First-principles data

GeBiInTe4 (space group I-4m2) by PBE (remark: doubtful) => density of electronic states g(E) within roughly 0.2 eV on either side of the Fermi level 0.411 states/eV per atom
Pt3PdGeSi3 (space group Pm) by LDA => density of electronic states g(E) within roughly 0.2 eV on either side of the Fermi level 0.236 states/eV per atom
AgCu4NiSn2 intermetallic (space group Amm2), biaxially strained by +0.5% in the (100) plane by PBEsol => density of electronic states g(E) within roughly 0.2 eV on either side of the Fermi level 0.387 states/eV per atom, direction-averaged in-plane stress σ_ip (positive for tension) 0.763 GPa
La2Co2O3Se2 (space group I4/mmm), antiferromagnetic order between adjacent (101) planes by PBE => density of electronic states g(E) within roughly 0.2 eV on either side of the Fermi level 0.563 states/eV per atom, max. atomic spin moment m_s 1.506 μ_B [observed: La2Co2O3Se2 (I4/mmm): ordered moment = 3.5 μB (for Co, at 10 K, by neutron diffraction, on a powder)]
FeCoPtNi (space group Pmm2), -1.6% uniaxial strain along [010] by PBE => density of electronic states g(E) within roughly 0.2 eV on either side of the Fermi level 0.995 states/eV per atom, average Fermi velocity 2.832 10⁵ m/s, spin polarization near the Fermi level -59.91 %, max. atomic spin moment m_s 2.748 μ_B
Pd3Ag3Sn2 intermetallic (space group Pmm2), biaxially strained by +2% in the (001) plane by PBE => density of electronic states g(E) within roughly 0.2 eV on either side of the Fermi level 0.384 states/eV per atom, direction-averaged in-plane stress σ_ip (positive for tension) 2.170 GPa
LiVNBr (space group P-6m2), P = 4 GPa by r2SCAN => density of electronic states g(E) within roughly 0.2 eV on either side of the Fermi level 0.220 states/eV per atom, spin polarization near the Fermi level 86.26 %, max. atomic spin moment m_s 1.046 μ_B
Ru5Mo3 intermetallic (space group R32) by LDA (remark: doubtful) => density of electronic states g(E) within roughly 0.2 eV on either side of the Fermi level 0.971 states/eV per atom
lanthanum iron silicide (LaFeSi) (space group P4/nmm), -4.5% axial strain along [001] at fixed cross-section by r2SCAN => density of electronic states g(E) within roughly 0.2 eV on either side of the Fermi level 0.875 states/eV per atom, energy relative to the unstrained structure 7.044 meV atom⁻¹, longitudinal stress in uniaxial tension (+) or compression (−) -2.818 GPa
scandium thallium germanide (ScTlGe) (space group F-43m) by PBE => density of electronic states g(E) within roughly 0.2 eV on either side of the Fermi level 0.904 states/eV per atom, average Fermi velocity 4.182 10⁵ m/s
molybdenum rhenium selenide (MoReSe4), 2D sheet, in the unit cell of MoReS4 by PBEsol => density of electronic states g(E) within roughly 0.2 eV on either side of the Fermi level 0.371 states/eV per atom
Sr2CuO2Br2 (space group I4/mmm) by LAK => density of electronic states g(E) within roughly 0.2 eV on either side of the Fermi level 0.121 states/eV per atom
Mg2ScTa intermetallic (space group Pmm2) by PBE => density of electronic states g(E) within roughly 0.2 eV on either side of the Fermi level 0.972 states/eV per atom
NiCuBC (space group Amm2) by LDA => density of electronic states g(E) within roughly 0.2 eV on either side of the Fermi level 0.344 states/eV per atom, average Fermi velocity 3.454 10⁵ m/s
copper gallium chromium selenide (CuGaCr2Se6) (space group R3), +1% axial strain along [0001] at fixed cross-section by PBE => density of electronic states g(E) within roughly 0.2 eV on either side of the Fermi level 0.338 states/eV per atom, spin polarization near the Fermi level 53.71 %, max. atomic spin moment m_s 2.763 μ_B
lanthanum platinum boride (LaPt3B) (space group P6/mmm) by PW91 => density of electronic states g(E) within roughly 0.2 eV on either side of the Fermi level 0.438 states/eV per atom
strontium titanium iron oxide (Sr2TiFeO6) (space group Fm-3m), +1.5% uniaxial deformation along [110] by PBEsol (remark: doubtful) => density of electronic states g(E) within roughly 0.2 eV on either side of the Fermi level 0.325 states/eV per atom, spin polarization near the Fermi level -98.19 %, max. atomic spin moment m_s 1.560 μ_B, energy relative to the unstrained structure 2.182 meV atom⁻¹, longitudinal stress in uniaxial tension (+) or compression (−) 4.263 GPa
V3Mn intermetallic (space group Cmmm) by PBE => density of electronic states g(E) within roughly 0.2 eV on either side of the Fermi level 0.975 states/eV per atom
titanium tantalum nitride (TiTaN2) (space group P4/mmm), biaxially strained by +1% in the (001) plane by AM05 => density of electronic states g(E) within roughly 0.2 eV on either side of the Fermi level 0.445 states/eV per atom, direction-averaged in-plane stress σ_ip (positive for tension) 7.411 GPa
Ni (space group Fm-3m) by PBE => density of electronic states g(E) within roughly 0.2 eV on either side of the Fermi level 1.626 states/eV per atom, average Fermi velocity 2.919 10⁵ m/s, spin polarization near the Fermi level -78.95 %, G_Hill 95.82 GPa, Young's modulus (Voigt–Reuss–Hill average) 247.4 GPa, single-crystal elastic constant C11 277.9 GPa [observed: shear modulus = 80 GPa, Young's modulus = 207 GPa, C11 = 251 GPa (cubic, single crystal, 298 K, adiabatic)]
Si2CGe (space group Pm) by PBE+D3(BJ) => density of electronic states g(E) within roughly 0.2 eV on either side of the Fermi level 0.067 states/eV per atom
MoNbCN (space group Pm), on the lattice of TaNbCN by PBEsol => density of electronic states g(E) within roughly 0.2 eV on either side of the Fermi level 0.459 states/eV per atom
iron nickel boride (Fe3NiB2) (space group Fmm2), biaxially strained by -1% in the (001) plane by LDA => density of electronic states g(E) within roughly 0.2 eV on either side of the Fermi level 0.978 states/eV per atom, spin polarization near the Fermi level -29.52 %, max. atomic spin moment m_s 1.488 μ_B, energy relative to the unstrained structure 1.721 meV atom⁻¹, direction-averaged in-plane stress σ_ip (positive for tension) -3.931 GPa
Ag4CuAl5 intermetallic (space group P-6m2) by PBE => density of electronic states g(E) within roughly 0.2 eV on either side of the Fermi level 0.235 states/eV per atom